Task: estimate the DFT-PBEsol result for Al3AsSb2 (space group I-4m2).
Answer: density 4.102 g/cm³, mean distance to the nearest neighbour 2.577 Å, lattice constant a 4.241 Å, lattice constant c 17.98 Å and mean distance from the As site to its 4 nearest neighbours 2.513 Å

Task: estimate the DFT-PBEsol result for perovskite KMgF3 (space group Pm-3m).
Answer: density 3.152 g/cm³, mean distance to the nearest neighbour 2.159 Å, lattice constant a 3.988 Å and mean distance from the Mg site to its 6 nearest neighbours 1.994 Å
In experiments on it, the density is 3.15 g/cm³ (perovskite, single crystal, 293 K, bulk density) and a = 3.973 Å (perovskite, cubic or pseudocubic perovskite cell).

Task: estimate the DFT-PBEsol result for HfOS (space group P213).
Answer: density 8.435 g/cm³, lattice constant a 5.629 Å and mean distance from the Hf site to its 3 nearest neighbours 2.056 Å
Measurements on it find a = 5.682 Å (single crystal, X-ray diffraction).

Task: estimate the DFT-PBEsol result for LiGa3 (space group Pm-3m).
Answer: density 5.634 g/cm³, mean distance to the nearest neighbour 2.824 Å, lattice constant a 3.994 Å and mean distance from the Ga site to its 12 nearest neighbours 2.824 Å

Q: What does DFT-PBEsol give for GaAl3Sb2As2 (space group P-4m2)?
A: The density is 4.374 g/cm³, the mean distance to the nearest neighbour is 2.541 Å, the lattice constant a is 4.192 Å, the lattice constant c is 11.75 Å and the mean distance from the Sb site to its 4 nearest neighbours is 2.625 Å.

Task: estimate the DFT-PBEsol result for ordered MoGe0.5Si0.5 (space group Fm-3m).
Answer: density 8.511 g/cm³, mean distance to the nearest neighbour 2.647 Å, lattice constant a 6.112 Å and mean distance from the Mo site to its 8 nearest neighbours 2.647 Å

Task: estimate the DFT-r2SCAN result for YPtP (space group F-43m).
Answer: density 8.446 g/cm³, mean distance to the nearest neighbour 2.719 Å, lattice constant a 6.280 Å and mean distance from the P site to its 4 nearest neighbours 2.719 Å

Task: estimate the DFT-PBEsol result for Ga2InN3 (space group I-4m2).
Answer: density 6.477 g/cm³, mean distance to the nearest neighbour 1.991 Å, lattice constant a 3.284 Å, lattice constant c 14.08 Å and mean distance from the In site to its 4 nearest neighbours 2.134 Å